DFT results

According to rSCAN, a sheet of WSSe (two layers, turned 180°, S over a hollow) (remark: doubtful) has an electron affinity of 3.37 eV. In the lab, CdTe (cubic, F-43m) shows a density of 5.86 g/cm³. According to DFT (PBE), cinnabar-type cadmium telluride has a density of 6.176 g/cm³, a mean distance to the nearest neighbour of 2.893 Å, a lattice constant a of 4.618 Å, a lattice constant c of 10.48 Å and a mean distance from Cd to its 2 nearest neighbours of 2.893 Å. At the DFT (PBEsol) level, W2Re (Fmmm) shows a density of states within about 0.4 eV of the Fermi level of 0.760 states/eV per atom. According to DFT (PBEsol), Al2NP (R3m) has a theoretical band gap of 0.00 eV. As measured, FeB (Pnma) has a saturation moment per atom of 0.56 μB (extrapolated to 0 K). At the DFT (r2SCAN) level, iron monoboride (Cmcm) shows a magnetic moment of 0.93 μB/atom. At the DFT (PBE) level, bismuth antimonide (P21/m) (4 + 4 superlattice) (remark: doubtful: differences from other cells or methods may come from unequal k-meshes, smearings or other settings) shows a density of states within about 0.4 eV of the Fermi level of 0.209 states/eV per atom. At the DFT (PBE) level, EuIn2Ge2 (P4mm) shows a density of states within about 0.4 eV of the Fermi level of 0.518 states/eV per atom, a spin polarisation near the Fermi level of 63.76 % and a largest spin moment on one atom of 6.725 μB. At the DFT (PBE) level, CdZnSeS (Pmm2) (3 + 3 superlattice) shows an electron effective mass of 0.10 m_e. According to MS2, a two-dimensional (2D) nanosheet of gallium(II) sulfide (two layers, parallel, S over Ga) has an electron affinity of 3.89 eV. At the DFT (PBEsol) level, a sheet of MoTe2 shows a theoretical smallest direct gap of 1.192 eV. According to DFT (LDA), a two-dimensional (2D) nanosheet of TiSSe (two layers, turned 180°, S over Ti) has a theoretical band gap of 0.00 eV. At the hybrid DFT (HSE06) level, a two-dimensional (2D) nanosheet of ordered In0.5Ga0.5S0.5Te0.5 (two layers, turned 180°, S over a hollow) shows a theoretical smallest direct gap of 1.741 eV. According to PBE+D3(BJ), a sheet of ZrCl (two layers, parallel, Cl over Cl) (remark: doubtful) has a density of states within about 0.2 eV of the Fermi level of 0.244 states/eV per atom. According to hybrid DFT (HSE06), HfSi2C3 (P63mc) has a theoretical band gap of 1.73 eV. When YNbO4 (C2/c) is measured, the band gap is 4.1 eV. At the PBE0@PBE level, yttrium niobate (P21) shows a theoretical band gap of 5.60 eV. At the PBE+D3(BJ) level, a sheet of VS2 (two layers, parallel, S over V) shows a density of states within about 0.2 eV of the Fermi level of 0.396 states/eV per atom, a spin polarisation near the Fermi level of -27.37 %, a largest spin moment on one atom of 0.817 μB and a binding energy of the two layers of 0.560 J/m². At the PET-OMAD-S (machine-learned potential) level, ordered Ta0.5Nb0.5SiC2 (P3m1) (1 + 1 superlattice) shows a volume of 12.2 Å³/atom. At the DFT (PBEsol) level, ordered BaSn0.5Ge0.5O3 (P4/mmm) (1 + 1 superlattice) (remark: doubtful) shows a density of states within about 0.4 eV of the Fermi level of 0.023 states/eV per atom. At the PBE+D3(BJ) level, a two-dimensional (2D) nanosheet of platinum diselenide (two layers, parallel, Se over Pt) shows an electron affinity of 4.50 eV. At the DFT (r2SCAN) level, Ti2AlN (P63/mmc) shows a density of states within about 0.4 eV of the Fermi level of 0.425 states/eV per atom. At the DFT (LDA) level, a two-dimensional (2D) nanosheet of ScSbTe3 shows a formation energy of -0.60 eV/atom. In the lab, GeSe2 (P21/c) shows a band gap of 2.74 eV (at an unstated temperature). At the PBE0 level, cristobalite-like germanium diselenide (I-42d) shows a theoretical band gap of 2.92 eV. At the DFT (LDA) level, a two-dimensional (2D) nanosheet of Bi2Se2Te (two layers, parallel, Se over Se) shows an electron affinity of 5.06 eV. At the DFT (PBEsol) level, TaInSeS (Pmm2) (3 + 3 superlattice) shows a volume of 21.8 Å³/atom.